Simulation summary

formula; symmetry; system; lab value; theory; result
Sn2Ge2SSe7; Pm; Ga substituting for Ge (next to 2 S and 4 Se), 1 in 4; -; HSE06+D3(BJ); "computed widest gap near the Fermi level 0.285 eV; computed gap between filled and empty levels 0.000 eV"
Ge₂Si; Pmm2; -; -; hybrid DFT (HSE06); "computed widest gap near the Fermi level 0.857 eV; computed gap between filled and empty levels 0.857 eV"
LaAgSeTe; P2₁/c; Co_Ag defect, 25% Co-doped; -; DFT (r2SCAN); "computed widest gap near the Fermi level 0.541 eV; computed gap between filled and empty levels 0.541 eV"
zeta-niobium pentoxide; -; Nb-site vanadium, on 1 of 8 sublattice sites; undoped Nb2O5 (phase not stated): band gap 3.4 eV (approximate); hybrid DFT (HSE06); "computed widest gap near the Fermi level 3.808 eV; computed gap between filled and empty levels 3.808 eV"
pyrochlore gadolinium titanate; -; -; band gap 3.5 eV (cubic pyrochlore), ordered moment 6.7 μB (for Gd, give or take 0.1, the largest, on the ordered three quarters of sites, at 0.03 K, by neutron diffraction, on a powder); HISS; "computed widest gap near the Fermi level 5.244 eV; computed gap between filled and empty levels 5.244 eV; largest spin moment on one atom 6.904 μB"
AgHg₂I₅; P1; neutral v_Ag defect, supercell of 32 atoms; -; MS0; "computed widest gap near the Fermi level 1.614 eV; computed gap between filled and empty levels 0.000 eV"
InPS₃Se; P1; Tl_In defect, 25% Tl-doped; -; hybrid DFT (HSE06); "computed widest gap near the Fermi level 2.362 eV; computed gap between filled and empty levels 2.362 eV"
In₂GaAl₂N₅; I4̄m2; neutral Ga_Al defect, supercell of 50 atoms; -; vdW-DF3-opt2; "computed widest gap near the Fermi level 0.952 eV; computed gap between filled and empty levels 0.952 eV"
Sb₂SeTe₂; P1̄; neutral Sb_Te defect (site 1 of 3), supercell of 30 atoms; undoped Sb2SeTe2 (alloy, R-3m): band gap 0.38 eV (4.2 K, infrared transmission); HSE06+D3(BJ); "computed widest gap near the Fermi level 0.444 eV; computed gap between filled and empty levels 0.000 eV"
monoclinic gadolinium oxide; C2/m; As_O defect (site 3 of 5), on 1 of 18 sublattice sites; Gd2O3 (C2/m): optical gap 5.1 eV (roughly, at an unstated temperature, by electron energy-loss spectroscopy, on a thinned polycrystal); hybrid DFT (HSE06); "computed widest gap near the Fermi level 2.310 eV; computed gap between filled and empty levels 1.028 eV; net spin moment of the cell 83 μB; largest spin moment on one atom 6.852 μB"
NaTi₂Cl₆; P3̄1m; neutral Oᵢ defect, supercell of 27 atoms; -; GW (G₀W₀@r2SCAN); "computed widest gap near the Fermi level 2.361 eV; computed gap between filled and empty levels 1.577 eV"
beta-arsenic telluride; R3̄m; -; As2Te3 (C2/m): band gap 1.0 eV (298 K); HSE06+D3(BJ); "computed widest gap near the Fermi level 0.471 eV; computed gap between filled and empty levels 0.471 eV"